DFT results

Q: What does LDA give for SbO2F (P4/mmm)?
A: The N(E) within ~0.2 eV of EF is 0.129 states/eV per atom.

Q: What does r²SCAN give for wüstite (FeO) (+4.5% uniaxial strain along [111], other dimensions held)?
A: The N(E) within ~0.2 eV of EF is 0.649 states/eV per atom, the Fermi-surface average of vF is 2.921 10⁵ m/s, the spin polarisation near the Fermi level is -99.68 % and the largest on-site spin moment is 3.684 μB.
When FeO (Fm-3m) is measured, the ordered moment is 4.03 μB (for Fe, for the composition Fe₀.₉₉O, at 8 K, by neutron diffraction, on a powder).

Q: What does GFN1-xTB (tight binding) give for Si7C3 (R3m) (-1.5% biaxial strain in the (0001) plane)?
A: The N(E) within ~0.2 eV of EF is 0.156 states/eV per atom, the strain energy per atom is 5.222 meV/atom and the mean in-plane normal stress in the tension-positive convention is -3.551 GPa.

Task: estimate the rSCAN result for GdPt4In (F-43m) (+1.5% biaxial strain in the (001) plane, other dimensions held).
Answer: N(E) within ~0.2 eV of EF 0.520 states/eV per atom, spin polarisation near the Fermi level 6.12 % and largest on-site spin moment 6.786 μB

Q: What does PBEsol give for GeSi3C3Sn (P3m1)?
A: The N(E) within ~0.2 eV of EF is 0.154 states/eV per atom.

Q: What does PBE give for Ta2AsP (Imm2) (-1% biaxial strain in the (001) plane)?
A: The N(E) within ~0.2 eV of EF is 0.140 states/eV per atom, the strain energy per atom is 3.807 meV/atom and the mean in-plane normal stress in the tension-positive convention is -3.603 GPa.

Q: What does r²SCAN give for TaMoCN (R3m)?
A: The N(E) within ~0.2 eV of EF is 0.334 states/eV per atom and the Fermi-surface average of vF is 5.993 10⁵ m/s.

Task: estimate the r²SCAN result for TaWMo2P4 (Amm2) (+2% biaxial strain in the (001) plane).
Answer: N(E) within ~0.2 eV of EF 0.445 states/eV per atom, strain energy per atom 16.59 meV/atom and mean in-plane normal stress in the tension-positive convention 8.852 GPa

Task: estimate the PBE+D3 result for SrAuSi3 (I4mm).
Answer: N(E) within ~0.2 eV of EF 0.247 states/eV per atom

Q: What does BLYP give for AlB2-type TiB2?
A: The N(E) within ~0.2 eV of EF is 0.138 states/eV per atom.

Task: estimate the PBE result for purple plague (AuAl2) (Fm-3m) (+0.8% uniaxial strain along [001]).
Answer: N(E) within ~0.2 eV of EF 0.307 states/eV per atom, Fermi-surface average of vF 10.84 10⁵ m/s, strain energy per atom 0.202 meV/atom and uniaxial stress σ (positive in tension) 0.466 GPa

Task: estimate the PBE result for Fe2RhCo (Cmcm).
Answer: N(E) within ~0.2 eV of EF 0.913 states/eV per atom, spin polarisation near the Fermi level -72.52 % and largest on-site spin moment 2.953 μB

Task: estimate the PBE result for V2O5 (I4/mmm) (on the lattice of Ta2O5).
Answer: N(E) within ~0.2 eV of EF 0.406 states/eV per atom

Q: What does PBEsol give for a freestanding sheet of MnCrO4?
A: The N(E) within ~0.2 eV of EF is 0.428 states/eV per atom and the spin polarisation near the Fermi level is 100 %.

Task: estimate the WC result for PdAuAg6 (P4/mmm) (-0.8% biaxial strain in the (001) plane).
Answer: N(E) within ~0.2 eV of EF 0.227 states/eV per atom

Task: estimate the PBEsol result for HfVN2 (P4/mmm) (-3.6% uniaxial strain along [100]) (remark: not the ground state).
Answer: N(E) within ~0.2 eV of EF 0.718 states/eV per atom, Fermi-surface average of vF 3.865 10⁵ m/s, spin polarisation near the Fermi level 43.28 % and largest on-site spin moment 1.012 μB